Formula, Symmetry, System, experimental value, Theory, Remark, Result
(010)-oriented monoclinic Ba2CN2Br2 surface, C2/m, 6.9 Å film, -, r2SCAN+SOC, -, CBM depth below vacuum 1.25 eV
In3Se4, -, "neutral Se vacancy (6-fold site) in a sheet, 28-atom cell", -, rev-vdW-DF2, doubtful, electron work function 5.20 eV
monoclinic Ru6ZnSi5, C2/m, "substitutional lead impurity at the silicon site (site 1 of 3), 1 in 10", -, PBEsol, -, density of states within about 0.4 eV of the Fermi energy 0.363 states/eV per atom
Sc5S2, C2/c, "(001) surface, 12.4 Å film", -, r2SCAN+D3(BJ), -, density of states within about 0.2 eV of the Fermi energy 1.091 states/eV per atom
monoclinic ScHOSe, P21/m, -, -, r2SCAN, -, average electron effective mass 1.24 m₀
Ti4GaGeN2, P-6m2, -, -, r2SCAN, -, length of lattice vector a 3.008 Å; c-axis length 13.08 Å; volumetric mass density 5.865 g cm⁻³; mean nearest-neighbour (NN) spacing 2.246 Å; shortest interatomic distance d_min 2.076 Å
Heusler ScCu2Ga, Fm-3m, "substitutional tungsten impurity at the scandium site, 1 in 8", -, BLYP, doubtful: it includes the strain energy of another functional's geometry, substitution energy E_sub 2.85 eV
rhombohedral BaFe2P2O8, R-3, "substitutional germanium impurity at the phosphorus site, 1 in 8", -, r2SCAN, -, net spin magnetization integrated over the cell 33 μB
Rh3Sn, I4/mmm, "(100) surface, 7.9 Å film", -, SevenNet-l3i5 (machine-learned potential), -, surface energy per unit area 1.53 J m⁻²
YScN2, P-3m1, "neutral N vacancy (next to 3 Sc and 3 Y), 48-atom cell", -, PBEsol, doubtful, net spin magnetization integrated over the cell 0.125 μB; maximum atom-resolved spin moment 0.004 μB
(010)-oriented monoclinic FeAsSe surface, P21/c, 5.8 Å film, -, HLE16, -, CBM depth below vacuum 5.62 eV
tetragonal Zr2PdZn2, P4/mbm, "neutral antisite zinc on the palladium sublattice, 30-atom cell, from the pure elements", -, r2SCAN+SOC, doubtful: it includes the strain energy of another functional's geometry, formation energy E_f 0.68 eV
triclinic Pt8PdAl2, P-1, "neutral platinum vacancy defect (site 4 of 4), 33-atom cell", -, HSE06, -, density of states within about 0.4 eV of the Fermi energy 0.504 states/eV per atom
hexagonal Mg2RuGa, P63/mmc, "substitutional manganese impurity at the ruthenium site, 1 in 8", -, PBEsol, -, density of states within about 0.4 eV of the Fermi energy 0.588 states/eV per atom; spin polarization around the Fermi energy -7.81 %; net spin magnetization integrated over the cell 2.583 μB; maximum atom-resolved spin moment 3.026 μB
rhombohedral ScSnO2, R-3m, "neutral tin self-interstitial, 28-atom cell, from the pure elements", -, PET-OMAD-S (machine-learned potential), -, formation energy E_f 3.46 eV
monoclinic Sn2SiSe3S, Cm, -, -, TASK, -, average electron effective mass 0.65 m₀
HfTiS2Se2, Pm, "sheet, 1 layer", -, r2SCAN, -, valence band maximum below the vacuum level 5.82 eV
(001)-oriented orthorhombic WNiSi surface, Pnma, 6.9 Å film, -, r2SCAN, -, electron work function 4.44 eV
orthorhombic In6Ga2As4Sb3P, Fmm2, -, -, r2SCAN, -, formation energy -0.31 eV atom⁻¹
trigonal ZrPtSe2Te2, P3m1, "neutral tellurium vacancy defect (site 4 of 4), 36-atom cell, from the pure elements", -, rVV10, -, formation energy E_f 1.48 eV
KN3, R-3m, "(11-20) surface, 4.1 Å film", -, PBEsol, -, CBM depth below vacuum 1.10 eV
monoclinic BaSF, C2/m, -, "a = 6.101 Å (single crystal, 293 K, single-crystal X-ray diffraction, on the paper's own axes)", r2SCAN, -, length of lattice vector a 6.109 Å; unit-cell parameter b 6.230 Å; c-axis length 7.406 Å
orthorhombic Hf5ZrC3N3, Amm2, "neutral antisite carbon on the nitrogen sublattice (next to 5 Hf and 1 Zr), 24-atom cell, from the pure elements", -, PET-OMat-S (machine-learned potential), -, formation energy E_f 1.52 eV
beta-cobalt sulfate, -, "substitutional fluorine impurity at the oxygen site (3-fold site), 1 in 32", -, PBE0, not the ground state, calculated width of the largest electronic gap close to E_F 2.646 eV; calculated energy gap between occupied and unoccupied states 0.675 eV; net spin magnetization integrated over the cell 23 μB; maximum atom-resolved spin moment 2.701 μB